PET-OMat-S (machine-learned potential) gives rhombohedral Ag3 Cu4 In3 Sn2 [R3m] (remark: without LO-TO splitting) a highest zone-center phonon frequency of 181 cm-1. r2SCAN-L gives TiVS2 [P-3m1] a density of states within about 0.4 eV of the Fermi level of 0.765 states/eV per atom. PET-OMat-S (machine-learned potential) gives trigonal C2 Hf1 Mg2 V3 [P3m1] a lowest optical phonon at the zone centre (negative if imaginary) of 44.04 cm⁻¹. HSE12s gives orthorhombic C1 N1 [Pnnm] (under an applied pressure of 16 GPa) (remark: doubtful: the k-points may have missed a band edge, or a crossing of bands) a calculated band gap of 5.87 eV. DFT-HSE06 gives orthorhombic Cu3 Rh5 [Cmmm] a calculated band gap of 0.00 eV. DFT-r2SCAN gives tetragonal Ta1 U2 [I4/mmm] a volume of 19.7 Å³/atom. HISS gives tetragonal Al1 Fe2 Ir2 Sn1 Ti2 [P-4m2] a density of states within about 0.2 eV of the Fermi level of 0.098 states/eV per atom and a spin polarisation near the Fermi level of 99.71 %. AM05 gives tetragonal Co1 Hf5 Os4 [P4/mmm] (under biaxial strain of +3% in the (001) plane) (remark: doubtful) a density of states within about 0.2 eV of the Fermi level of 0.349 states/eV per atom. optB86b-vdW predicts that hexagonal Al1 Co1 U1 [P-62m] has a net magnetic moment of 0.32 μB/atom. HSE12 gives monoclinic Hf1 S1 Se2 Ta1 Te1 [Pm] (under biaxial strain of +2.4% in the (001) plane) a calculated band gap of 0.00 eV. DFT-r2SCAN gives GeGaF5 [C2/c] (on the lattice of SnGaF5) a median energy of the optical transitions of 9.268 eV. PET-OMat-S (machine-learned potential) gives H-phase Ti₂AlN (-1.6% uniaxial strain parallel to [0001]) a volume of 13.2 Å³/atom. DFT-HSE06 gives Pb2STe [R-3m] a calculated smallest direct gap of 1.060 eV. DFT-PBEsol gives monoclinic In4 Li1 Mg1 Sr6 [C2/m] (-1% uniaxial strain parallel to [100]) a density of states within about 0.4 eV of the Fermi level of 0.713 states/eV per atom. DFT-r2SCAN predicts that Mg5ZnS2Te4 [Cm] has a volume of 28.8 Å³/atom. rigid-ion Morse (force field) predicts that K2NiF4-type calcium orthogermanate [I4/mmm] (under biaxial strain of -0.75% in the (001) plane) has a volume of 11.6 Å³/atom. In the lab, unstrained Ca2GeO4 (Pnma) shows a volume of 14.46 Å³/atom (295 K, diffraction). BEEF-vdW predicts that cubic As3 Ga4 N1 [Pm-3m] (remark: doubtful) has a density of states within about 0.2 eV of the Fermi level of 0.566 states/eV per atom. DFT-r2SCAN predicts that C49 zirconium disilicide (+2.25% uniaxial strain parallel to [100]) has a calculated band gap of 0.00 eV. In the lab, unstrained ZrSi2 (Cmcm) shows a band gap of 0 eV (metallic, no gap). r2SCAN+rVV10 gives Pt10SnPb [Pmmm] a formation energy of -0.14 eV/atom. DFT-r2SCAN predicts that tetragonal Ba6 Ge1 O2 Si1 [I-42m] has a lattice constant a of 7.563 Å, a lattice constant c of 10.78 Å, a density of 5.151 g/cm³, a mean distance to the nearest neighbour of 2.857 Å, a shortest distance from Ge to its first shell of neighbours of 3.432 Å and a longest distance from Ge to its first shell of neighbours of 3.781 Å. Stillinger-Weber (force field) gives tetragonal Hg4 Se2 Te3 Zn1 [I-4m2] (under biaxial strain of -1% in the (001) plane) a volume of 30.1 Å³/atom. vdW-DF-cx predicts that tetragonal yttrium oxytelluride (Y₂O₂Te) [I4/mmm] (under biaxial strain of +1% in the (110) plane) has a volume of 19.0 Å³/atom. DFT-PBEsol gives rhombohedral C1 Hf2 Pb2 [R-3m] (remark: without LO-TO splitting) a highest zone-center phonon frequency of 591 cm-1. DFT-r2SCAN predicts that a sheet of Na3Ga3Se4Te2 has a calculated band gap of 0.00 eV.